Within vdW-DF3-opt2, L12 Pt₃Al (+0.8% biaxial strain in the (110) plane) is found to have a volume of 15.0 Å³ per atom.
Within PBE+U, Ba3Ni2Ge4O14 (space group C2) is found to have a volume of 14.9 Å³ per atom.
Within vdW-DF-cx, tetragonal CoZn (space group P4/mmm) is found to have a volume of 11.6 Å³ per atom.
Within PET-OMat-S (machine-learned potential), CdZn3Se4 (space group I-42m) is found to have a volume of 25.1 Å³ per atom.
Within PET-OMat-S+D3(BJ) (machine-learned potential), rhombohedral Cd₆S₅Te (space group R3) (-0.5% uniaxial strain along [1-100]) is found to have a volume of 26.6 Å³ per atom.
SrGe2Te3 (space group Immm) was studied in PET-OMat-S (machine-learned potential), where its volume equals 31.3 Å³ per atom.
monoclinic C₅H₁₁NO₂ (space group P2₁/c) (at 4 GPa) was studied in rVV10, where its volume equals 6.9 Å³ per atom. In experiments on C5H11NO2 (P21/c) at ambient pressure, the volume is 8.79 Å³/atom (100 K, diffraction).
hexagonal arsenious oxide (space group P6₃mc) (at 12 GPa) was studied in SCAN, where its volume equals 10.5 Å³ per atom. When As2O3 (P21/c) at ambient pressure is measured, the volume is 15.41 Å³/atom (diffraction).
Within vdW-DF-C09, CF4 (space group C2/c) (at 4 GPa) is found to have a volume of 9.8 Å³ per atom. Experiment gives CF4 (C2/c) at ambient pressure a volume of 13.32 Å³/atom (diffraction).
orthorhombic Fr₃RbAu₄ (space group Pmmm) was studied in PET-MAD-S 1.6 (machine-learned potential), where its volume equals 39.5 Å³ per atom.
Within DFT (PBEsol), tetragonal Tl₂MnSiS₄ (space group I4̄2m) is found to have a volume of 22.7 Å³ per atom.
Within SevenNet-0 (machine-learned potential), cubic NiRu₇ (space group Fm3̄m) is found to have a volume of 13.7 Å³ per atom.
Within hybrid DFT (HSE06), La3Cu2Sn4 (space group C2/m) is found to have a volume of 26.6 Å³ per atom.
Within PET-OMat-S (machine-learned potential), triclinic ordered SrSb₁.₅As₀.₅P (space group P1) is found to have a volume of 29.2 Å³ per atom.
Within DFT (PBEsol), trigonal Fe₇Mn₃ (space group P3m1) is found to have a volume of 9.9 Å³ per atom.
Ti5WCu4 (space group P4/mmm) was studied in MACE-MPA-0 (machine-learned potential), where its volume equals 14.9 Å³ per atom.